Computed values

[r2SCAN meta-GGA] Ba2SnGe [#11], neutral barium vacancy (next to 8 Ba, 3 Ge and 4 Sn), 32-atom cell, from the pure elements: formation enthalpy = 2.25 eV
[r2SCAN meta-GGA] BaCa2Au2 [I4/mmm], (100) surface, 4.8 Å film (remark: doubtful): DOS near EF (about ±0.2 eV) = 0.862 states/eV per atom
[HSE06 hybrid DFT] MgZnSe2 [#8], neutral selenium vacancy (site 2 of 8), 32-atom cell: calculated widest gap in the density of states around EF = 2.210 eV, calculated gap between the highest occupied and lowest unoccupied levels = 2.210 eV
[DFT-LDA] In2S2Se [#15] (remark: doubtful: it includes the strain energy of another functional's geometry): ΔEf = -0.62 eV atom⁻¹
[PBEsol+DMFT] SrRu2BGe2 [P4/mmm], neutral Sr vacancy, 24-atom cell: maximum long-time d-shell magnetic moment in the paramagnetic phase = 0.032 μB, largest unscreened (instantaneous) d-shell local moment = 1.436 μB
[MACE-MPA-0 (machine-learned potential)] Pd2B [#58]: V/N = 13.1 A^3/atom; vs observed: volume = 12.47 Å³/atom (diffraction)
[DFT-LDA] tsumoite (bismuth monotelluride), substitutional yttrium impurity at the bismuth site (site 3 of 3), 1 in 18 (remark: doubtful: it includes the strain energy of another functional's geometry): substitution energy = -0.54 eV
[r2SCAN+rVV10] Hf2TiSe4Te2 [Cm], sheet, 1 layer: DOS near EF (about ±0.2 eV) = 0.216 states/eV per atom
[DFT (PBEsol)] Ta3Mo, film with its surfaces parallel to the (100) planes, about 9 Å thick ({110} on the underlying cubic axes), with W for the outermost Mo: DOS near EF (about ±0.2 eV) = 0.969 states/eV per atom
[HSE06 hybrid DFT] mullite-type Bi2Al4O9, substitutional chromium impurity at the bismuth site, 1 in 4: lattice parameter a = 7.730 Å, b lattice parameter = 8.000 Å, length of lattice vector c = 5.715 Å, average distance from the impurity site to the 4 nearest atoms = 1.911 Å, relative variation of the volume per atom = -1.304 %
[SCAN+rVV10] In3AlPSb3 [#160], substitutional bismuth impurity at the antimony site (next to 1 Al and 3 In), 8.33% Bi: DOS near EF (about ±0.4 eV) = 0.059 states/eV per atom
[v2-sregTM] MnIr3Al2 [#123], substitutional tin impurity at the aluminum site, 1 in 8: DOS near EF (about ±0.4 eV) = 0.359 states/eV per atom, total magnetization of the cell = 0.051 μB, maximum local spin moment = 3.731 μB
[r2SCAN+D3(BJ)-ATM] Sr2Ti3O8 [#12], substitutional scandium impurity at the titanium site (site 2 of 2), 1 in 6 (remark: doubtful: it includes the strain energy of another functional's geometry): substitution energy = 1.84 eV
[r2SCAN meta-GGA] La3Cu3Sb4 [I-43d], Ge substituting for Sb, 12.5% Ge: calculated gap between the highest occupied and lowest unoccupied levels = 0.000 eV
[DFT (PBEsol)] MoSi2 [Pnma]: ΔEf = -0.57 eV atom⁻¹; vs observed: MoSi2 (I4/mmm): formation enthalpy = -131 kJ/mol (298 K, thermochemical tables)
[DFT (PBEsol)] Mg2Pt6B [#225], substitutional silver impurity at the magnesium site, 1 in 8: substitution energy = 2.56 eV
[DFT (PBEsol)] BaMnIn3 [#221]: V/N = 26.2 A^3/atom
[PET-OMat-S (machine-learned potential)] Mg2MnNi3 [P63/mmc], (10-10) surface, 12.7 Å film: γ_surf = 1.55 J/m^2
[r2SCAN meta-GGA] Ti5V3O16 [P1]: magnetization M = 0.12 Bohr magnetons per atom
[r2SCAN meta-GGA] HfTiNiSi2 [Pmc21]: K0 = 170 GPa
[N12] copper germanium sulphide [#44], (100)-oriented surface, 5.6 Å film: electron affinity (EA) = 4.88 eV
[DFT (PBEsol)] HfTiFeIr [#216]: lattice parameter a = 6.214 Å
[HSE12s] Zr2Nb3Fe [#166], substitutional tin impurity at the niobium site, 1 in 12: DOS near EF (about ±0.4 eV) = 0.625 states/eV per atom
[r2SCAN meta-GGA] PbSnSeTe [P2/m], neutral Pb-on-Sn antisite, 32-atom cell (remark: doubtful: the cells may differ in a second way, such as a distortion that only some of them made, so their differences needn't come from the stated change): calculated gap between the highest occupied and lowest unoccupied levels = 0.176 eV
[HISS] A15 V3Au [Pm-3n]: DOS near EF (about ±0.4 eV) = 0.469 states/eV per atom
[r2SCAN meta-GGA] Ca2Y3S6 [#12], substitutional chlorine impurity at the sulfur site (site 2 of 2), 1 in 18: lattice parameter a = 6.822 Å, b lattice parameter = 11.80 Å, length of lattice vector c = 6.919 Å, average distance from the impurity site to the 5 nearest atoms = 2.900 Å, relative variation of the volume per atom = -0.206 %
[SCAN+rVV10] Mg2Sc4Sn3Si [#38] (remark: doubtful: it includes the strain energy of another functional's geometry): energy relative to the composition-weighted average of MgSc2Sn2 and MgSc2Si2 in their P4/mbm forms = 21.82 meV/atom
[DFT (PBEsol)] La3NiAlS7 [#173] (remark: not the ground state): maximum local spin moment = 1.192 μB
[DFT-LDA] SrAu2Cu [#166]: DOS near EF (about ±0.2 eV) = 0.276 states/eV per atom, average electron speed at the Fermi level = 7.864 10⁵ m/s
[HSE06 hybrid DFT] BaCu8P4 [#2], substitutional zinc impurity at the copper site (11-fold site), 1 in 16: DOS near EF (about ±0.4 eV) = 0.209 states/eV per atom
[DFT-LDA] SrPt3Al2 [#191], substitutional silicon impurity at the aluminum site, 25% Si (remark: doubtful): DOS near EF (about ±0.4 eV) = 0.297 states/eV per atom
[r2SCAN meta-GGA] hexagonal Nb5Ge3, neutral niobium vacancy (8-fold site), 32-atom cell: DOS near EF (about ±0.4 eV) = 0.620 states/eV per atom